With r2SCAN+U, we obtain for Na3Li5Fe4O12 (P1) (remark: the magnetic order is undecided) a maximum atomic magnetic moment μ_max of 3.28 μB, a net magnetization of 0.00 T and a lowest energy among non-FM spin configurations, referenced to FM of -17 meV per magnetic atom.
Calculations on H₂SiO (#2) with r2SCAN+D4 yield a crystal lattice energy of 74.2 kJ/mol.
With r2SCAN+U+rVV10, we obtain for Li7V2O2Cl9 (Immm) a maximum atomic magnetic moment μ_max of 1.50 μB, a net magnetization of 0.00 T and a lowest energy among non-FM spin configurations, referenced to FM of -4 meV per magnetic atom.
With r²SCAN, we obtain for LiScSe₂ (#166) a volume of 20.6 Å3/atom.
With r2SCAN+U, we obtain for CuCo₂F₆ (#12) a net spin moment of 0.56 μB/atom.
Calculations on Hf₃PdAu₂Al₃ (#119) with r²SCAN yield a net spin moment of 0.00 μB/atom.
Calculations on Rh₂NbGa (#225) with GGA-PBE yield a ΔH_f of -0.49 eV per atom.
With GGA-PBE, we obtain for Cs₃MnFeS₄ (#1) a net spin moment of 0.00 μB/atom.
With r²SCAN, we obtain for In₂SiF₆ (#225) a ΔH_f of -2.73 eV per atom.
Calculations on Mn₃Zn (#123) with r²SCAN yield a net spin moment of 0.97 μB/atom.
Calculations on Cs2CaVI6 (Fm-3m) with GGA-PBE yield a volume of 42.9 Å3/atom.
Calculations on Gd₂Si₂B₃ (#71) with GGA-PBE yield a net spin moment of 2.01 μB/atom.
Calculations on YTh₂SiN₅ (#130) (gap: G0W0, wavelength: 589, thickness: 500) with G0W0 from r2SCAN yield a theoretical G₀W₀ quasiparticle gap to which the spectrum is aligned of 2.99 eV.
Calculations on Y2CI (P63/mmc) with r2SCAN+rVV10 yield a ΔH_f of -0.97 eV per atom.
With GGA-PBE, we obtain for SrZn₂ (#74) a ρ of 4.99 g/cm3, a decomposition energy ΔE_d (compound minus competing phases) of -30 meV/atom, an atomization energy per atom of 1.52 eV per atom and a Fermi-level density of states of 0.62 per eV per atom.
Calculations on Sc4Rh7P6 (Im-3m) with GGA-PBE yield a ΔH_f of -1.11 eV per atom.
With HSE, we obtain for KNbSe₂ (#187) a theoretical minimum direct band gap of 1.42 eV.
Calculations on Zn₂NiO₄ (#74) with GGA-PBE yield a net spin moment of 0.02 μB/atom.
With r²SCAN, we obtain for LuTiFeCo (#216) a net spin moment of 0.00 μB/atom.
With DD-r2SCANH with spin-orbit coupling, we obtain for ZnBeSi₂O₆ (#21) a theoretical band-gap energy of 8.42 eV.
Calculations on Li2CO3 (P42mc) with r²SCAN yield a volume of 11.5 Å3/atom. When Li2CO3 (C2/c) is measured, the volume is 9.88 Å³/atom (diffraction).
Calculations on Mg₂NiMnO₄ (#123) with GGA-PBE yield a ΔH_f of -1.81 eV per atom.
With r2SCAN+rVV10, we obtain for Li4Ag2Ga (Pmma) a volume of 17.3 Å3/atom.
With r²SCAN, we obtain for K₂OsTaO₆ (#123) a maximum atomic magnetic moment μ_max of 1.07 μB and a lowest energy among non-FM spin configurations, referenced to FM of -308 meV per magnetic atom.
Calculations on KAu₂Bi (#194) (NSP calculation) with r²SCAN yield a ρ of 8.66 g/cm3, an atomization energy per atom of 2.69 eV per atom and a Fermi-level density of states of 0.31 per eV per atom.
With r²SCAN, we obtain for Fe₃CoB₄ (#25) a maximum atomic magnetic moment μ_max of 2.02 μB, a net magnetization of 0.47 T, an absolute spin polarisation at the Fermi level of 22 % and a lowest energy among non-FM spin configurations, referenced to FM of -7 meV per magnetic atom.
With r²SCAN, we obtain for CdCrO3(SO4) (P21) a volume of 16.4 Å3/atom.
With r2SCAN+rVV10, we obtain for LiEuInS₃ (#63) a volume of 20.1 Å3/atom.
Calculations on Sr₃MgSiP₄ (#5) with r²SCAN yield a volume of 25.4 Å3/atom.
With r2SCAN linear response, we obtain for LiVCl3 (P6322) (transition: Néel) a linear-response Curie–Weiss temperature Θ_CW of -407 K, a width of the magnon spectrum calculated by linear response of 97 meV and a magnon velocity from linear response of 44.2 km/s.
With GGA-PBE, we obtain for Cs₃GeTe₃ (#12) a net spin moment of 0.00 μB/atom.
With r²SCAN, we obtain for TiSi₂O₆ (#15) a volume of 11.7 Å3/atom.